Compound & Symmetry & Case & Method & Remark & Average volume per atom [Å³/atom] & experiment \\
\hline
wurtzstannite Cu$_{2}$S$_{4}$SnZn & - & P = 8 GPa & PBEsol & - & 17.9 & Cu2S4SnZn (I-4) at ambient pressure: volume = 20.02 Å³/atom (293 K, diffraction) \\
C$_{4}$Ge$_{2}$Si$_{3}$Sn$_{3}$ & No. 8 & - & MACE-MPA-0 (machine-learned potential) & - & 16.7 & - \\
Ag$_{2}$AsCuSe$_{4}$ & No. 40 & - & PBEsol & - & 23.2 & - \\
CaAl2Sb & P4/mmm & - & r²SCAN+SOC & - & 22.5 & - \\
In$_{4}$LaRh$_{2}$Y & No. 12 & - & optPBE-vdW & - & 23.0 & - \\
C10F4N4S4 & P21/c & - & rVV10 & - & 14.0 & - \\
Co$_{2}$Ga$_{2}$HfIr$_{2}$Ti & No. 115 & - & PBEsol & - & 13.8 & - \\
Al$_{3}$Ir & No. 194 & - & LDA & - & 15.0 & - \\
AlAs$_{4}$B$_{2}$In & No. 121 & - & LAK & - & 19.9 & - \\
CuInSn & No. 99 & P = 4 GPa & PBEsol & - & 19.3 & - \\
Al$_{4}$AsN$_{2}$Sb & No. 25 & - & PBEsol & - & 16.4 & - \\
1T-SiTe$_{2}$ & - & uniaxial [1$\bar{1}$00] strain of +1.2% & HSE06+D3(BJ) & - & 25.4 & - \\
Ag8Fe & I4/mmm & - & PBEsol & not the ground state & 16.2 & - \\
RhV & No. 123 & - & CHGNet 0.3.0 (machine-learned potential) & doubtful: it relaxed to a cell whose proportions differ from the given one's by over 8% & 13.8 & volume = 13.58 Å³/atom (diffraction) \\
Hf$_{2}$Se$_{6}$Ti & No. 12 & uniaxial [010] strain of -1% & rev-vdW-DF2 & - & 23.6 & - \\
PPt$_{5}$Zn & No. 123 & - & PBEsol & - & 14.8 & - \\
Rb2TeBr2Cl2I2 & C2/m & -3% uniaxial strain along [010] & r2SCAN & - & 37.4 & - \\
Cr$_{5}$W$_{2}$ & No. 139 & - & PBEsol & - & 12.6 & - \\
Bi$_{2}$Ga$_{4}$SSe & No. 119 & - & r²SCAN+D3(BJ) & - & 22.5 & - \\
Pb4SSe2Te & R3m & R3m order with 20% unlike pairs & HSE06 & - & 29.9 & - \\
Ti5Nb & Amm2 & -3% uniaxial strain along [001] & r2SCAN & - & 17.3 & - \\
O$_{6}$Pb$_{2}$TiZr & No. 123 & - & AM05+U & - & 13.3 & - \\
MnFe8Ni3 & Pmmm & at 10 GPa & MEAM (force field) & - & 11.1 & - \\
AsMnRu$_{2}$ & No. 123 & parallel spins & r2SCAN & - & 13.6 & - \\
HgSe$_{2}$Te & No. 12 & - & optB88-vdW & - & 28.6 & - \\
Co$_{3}$W & No. 223 & - & r2SCAN & - & 11.8 & Co3W (P63/mmc): volume = 11.69 Å³/atom (diffraction) \\
Al$_{2}$CoNbW$_{2}$ & No. 51 & - & PBEsol & - & 14.5 & - \\
C$_{9}$H$_{5}$N & No. 2 & P = 0.5 GPa & HSE06+D3(BJ) & doubtful: the cell isn't fully relaxed & 10.6 & C9H5N (P-1) at ambient pressure: volume = 11.28 Å³/atom (120 K, diffraction) \\
Hf$_{3}$Pd$_{5}$ & No. 123 & - & r2SCAN & - & 17.1 & - \\
CoFeSi & No. 156 & - & PBEsol & - & 10.6 & - \\
Pt6AlIn & P4/mmm & P4/mmm order with 67% unlike pairs & PBEsol & - & 15.2 & - \\
Pt$_{3}$Rh & No. 221 & - & r²SCAN-L & - & 15.3 & - \\